Computed values

1. LaLuH4 (space group P4/mmm), 1 + 1 superlattice: HSE06 N(E) within ~0.4 eV of E_F 0.215 states/eV per atom
2. GaSrB2O6 (space group R-3, No. 148), under biaxial strain of +1% in the (0001) plane: HSE06 computed VBM–CBM gap 0.00 eV
3. MoNbAs2 (space group P3m1, No. 156): PET-OMat-S (machine-learned potential) lowest Γ-point phonon frequency excluding acoustic modes (imaginary reported as negative) 97.52 1/cm
4. Zn3HgSSe3 (space group Cm, No. 8): HSE06 computed E_g^dir 1.551 eV
5. Ti3Ir2NiAl3 (space group P-62m), +3% biaxial strain in the (0001) plane: r2SCAN lowest Γ-point phonon frequency excluding acoustic modes (imaginary reported as negative) 89.75 1/cm
6. CdLi2SiSeSTe2 (space group Cm, No. 8): PBEsol v_t (polycrystal) 1.779 km/s, θ_D from elastic constants 201.8 K
7. In6PAs3Sb2 (space group P-4m2, No. 115): PBEsol lowest Γ-point phonon frequency excluding acoustic modes (imaginary reported as negative) 32.32 1/cm, mean phonon thermal conductivity κ_ph at a temperature of 300 K 9.777 W m-1 K-1, 300 K lattice thermal conductivity (LTC) transverse to the c axis 10.90 W m-1 K-1, phonon thermal conductivity along the c-axis at 300 K 7.529 W m-1 K-1, isotropic average of the lattice thermal conductivity tensor at 300 K in the absence of isotopic disorder 9.806 W m-1 K-1
8. In5As3S2O (space group Pmm2, No. 25): r2SCAN+D4 cell volume per atom 27.7 Å3/atom
9. Na2HOBr (space group P21/m): PBEsol electron effective mass 0.35 m_0
10. NbRuCo2 (space group P4/mmm), on the lattice of VRuCo2: HSE06 N(E) within ~0.2 eV of E_F 0.441 states/eV per atom, spin polarization near E_F -58.95 %, largest local magnetic moment (spin contribution) 1.464 μB
11. Co2CuAl (space group I4/mmm): OFR2 N(E) within ~0.2 eV of E_F 0.883 states/eV per atom, average v_F 2.737 10⁵ m/s, spin polarization near E_F -64.61 %, largest local magnetic moment (spin contribution) 1.216 μB
12. Mg2CoPtCu4 (space group I4/mmm): r2SCAN (remark: not the ground state) lowest Γ-point phonon frequency excluding acoustic modes (imaginary reported as negative) 80.70 1/cm
13. Cr2HfN (space group P4/nmm, No. 129): PBEsol elastic stiffness coefficient c33 458.6 GPa, elastic stiffness coefficient c44 12.89 GPa, ν (Hill average) 0.378
14. TaPdSi (space group P-62m): vdW-DF3-opt2 computed VBM–CBM gap 0.00 eV
15. ordered Si0.5Ge0.375Sn0.125 (space group Cm, No. 8), under biaxial strain of -1% in the (001) plane: HSE06 E_strained − E_unstrained 2.081 meV per atom, average in-plane normal stress (+ tensile, − compressive) -1.450 GPa
16. hcp Hf: PET-MAD-S 1.6 (machine-learned potential) lowest Γ-point phonon frequency excluding acoustic modes (imaginary reported as negative) 81.45 1/cm
17. NiSnF6 (space group R-3), at 2.5 GPa: HSE06 cell volume per atom 12.6 Å3/atom; vs expt.: NiSnF6 (R-3) at ambient pressure: volume = 13.18 Å³/atom (diffraction)
18. PdV2BaO8 (space group P-3, No. 147), under biaxial strain of -1% in the (11-20) plane: vdW-DF2 E_strained − E_unstrained 1.040 meV per atom, average in-plane normal stress (+ tensile, − compressive) -0.936 GPa
19. CuCoLaCa (space group Amm2, No. 38), lattice parameters set to CaLaIrCu values: AM05 N(E) within ~0.2 eV of E_F 0.808 states/eV per atom, average v_F 2.823 10⁵ m/s
20. AlCo7 (space group Fm-3m, No. 225): r2SCAN (remark: without LO-TO splitting) top zone-centre optical mode 379 1/cm
21. Ag3RhHf2 (space group P4mm, No. 99): r2SCAN (remark: without LO-TO splitting) top zone-centre optical mode 175 1/cm
22. Pt (space group R-3m, No. 166): SCAN N(E) within ~0.2 eV of E_F 1.425 states/eV per atom, average v_F 4.566 10⁵ m/s
23. ZrLiCsF6 (space group P312, No. 149): SevenNet-0 (machine-learned potential) elastic stiffness coefficient c44 9.62 GPa, ν (Hill average) 0.307, polycrystalline longitudinal elastic wave velocity v_l 3.241 km/s, v_t (polycrystal) 1.709 km/s, θ_D from elastic constants 211.2 K
24. RbHS (space group P21/m, No. 11): optB88-vdW computed E_g^dir 3.084 eV
25. Hf2N2S (space group I4/mmm, No. 139): PBEsol elastic stiffness coefficient c13 103.5 GPa, elastic stiffness coefficient c33 246.6 GPa, elastic stiffness coefficient c44 8.51 GPa, ν (Hill average) 0.394
26. In2Zn2CdO6 (space group R3m, No. 160), under biaxial strain of -3% in the (11-20) plane: PBEsol average in-plane normal stress (+ tensile, − compressive) -4.646 GPa
27. Al4N3P (space group Cm, No. 8), [010], [100] shear strain component = +1.5%: PET-OMat-S (machine-learned potential) E_strained − E_unstrained 0.839 meV per atom, τ 1.324 GPa
28. CdTlPCl6 (space group P312, No. 149): MGGAC electron effective mass 1.62 m_0
29. Al5P2Sb3 (space group I-4m2): optB86b-vdW (remark: doubtful: it includes the strain energy of another functional's geometry) heat of formation -0.29 eV per atom
30. Ga2CuAgSe4 (space group I-42m, No. 121): vdW-DF-cx heat of formation -0.36 eV per atom
31. Ni2B (space group I4/mcm), +1.2% uniaxial strain along [001]: r2SCAN N(E) within ~0.2 eV of E_F 0.568 states/eV per atom, E_strained − E_unstrained 1.101 meV per atom, uniaxial stress σ (positive in tension) 3.515 GPa
32. Cu5Nb (space group Cmmm, No. 65): MACE-MPA-0 (machine-learned potential) heat of formation 0.11 eV per atom